Simulation summary

At the rigid-ion Morse (force field) level, MgZnO2 [P3m1] (-0.8% uniaxial strain along [0001]) shows an energy relative to the unstrained cell of 0.153 meV/atom and a uniaxial stress, positive in tension of -0.516 GPa.
According to GGA-PBE, nitratine (NaNO3) [R-3c] (-0.75% biaxial strain in the (11-20) plane) has a volume of 13 Å³/atom. In the lab, unstrained NaNO3 (R-3c) shows a volume of 12.48 Å³/atom (293 K, diffraction).
According to GGA-PBEsol, β-TeO3 ((0001) in-plane biaxial strain of -4.5%) has a lowest optical phonon at the zone centre (negative if imaginary) of 189.2 cm⁻¹.
At the GGA-PBEsol level, double perovskite Ba2YBiO6 shows a theoretical band gap of 2.3 eV.
At the LDA level, Al1 As2 Ga1 [P3m1, no. 156] (remark: doubtful: it includes the strain energy of another functional's geometry) shows a formation energy of -0.4 eV/atom.
At the rev-vdW-DF2 level, Pd1 Pt1 Si1 [F-43m, no. 216] (under uniaxial strain of +1.5% in the [001] direction) shows a lowest optical phonon at the zone centre (negative if imaginary) of 165.5 cm⁻¹.
At the PET-OMat-S (machine-learned potential) level, Co2Rh [P-3m1] shows a bulk modulus of 189 GPa.
At the r²SCAN level, Cu1 Se1 [Fm-3m, no. 225] shows a density of 7.117 g/cm³, a mean distance to the nearest neighbour of 2.552 Å, a lattice constant a of 5.105 Å and a shortest distance from Cu to another atom of 2.552 Å. As measured, Cu1 Se1 (klockmannite (α), P63/mmc) has a density of 5.99 g/cm³.
According to GGA-PBE, Sb3Al3P5As [Pmm2] has a density of 3.746 g/cm³, a mean distance to the nearest neighbour of 2.460 Å, a lattice constant a of 3.953 Å, a lattice constant b of 11.95 Å, a lattice constant c of 6.345 Å and a mean distance from the Sb site to its 4 nearest neighbours of 2.734 Å.
At the HSE level, Cd1 S1 Se1 Zn1 [R3m, no. 160] shows a theoretical smallest direct gap of 1.716 eV. Measurements on Cd0.5Zn0.5S0.5Se0.5 (wurtzite, P63mc) find a band gap of 2.45 eV (film, 300 K, optical transmission).
According to PBE+U, Eu1 Ga4 Pt4 [P6_3/mmc, no. 194] has a theoretical gap between filled and empty bands at the mesh's k-points, which can be wider than the band gap (0 if under 0.1 eV) of 0.00 eV.
According to GGA-PBE, spinel CdCr2S4 ((001) in-plane biaxial strain of -0.5%) has a density of 4.193 g/cm³, a mean distance to the nearest neighbour of 2.432 Å, a shortest distance from Cr to its first shell of neighbours of 2.419 Å, a longest distance from Cr to its first shell of neighbours of 2.425 Å and a strain normal to the (001) plane of 0.605 %. Measurements on unstrained CdCr2S4 (spinel, Fd-3m) find a density of 4.23 g/cm³ (experimental density).
At the optB88-vdW level, As1 Cu1 Pt1 S2 [Cmc2_1, no. 36] (under uniaxial strain of +2.4% in the [010] direction) (remark: doubtful) shows a density of states within about 0.2 eV of the Fermi level of 0.102 states/eV per atom.
At the GGA-PBEsol level, Al1 N1 P1 Sb1 [R3m, no. 160] (keeping the GaAlNP lattice) shows a mean distance to the nearest neighbour of 2.116 Å and a mean distance from the Sb site to its first shell of neighbours of 2.235 Å.
At the GFN1-xTB (tight binding) level, SiGe [P-6m2] shows a volume of 23 Å³/atom.
According to Stillinger-Weber (force field), Hg2 S3 Se1 Zn2 [Pmm2, no. 25] (uniaxially strained by +1.6% along [100], zero transverse strain) has an energy relative to the unstrained cell of 2.069 meV/atom and a uniaxial stress, positive in tension of 1.784 GPa.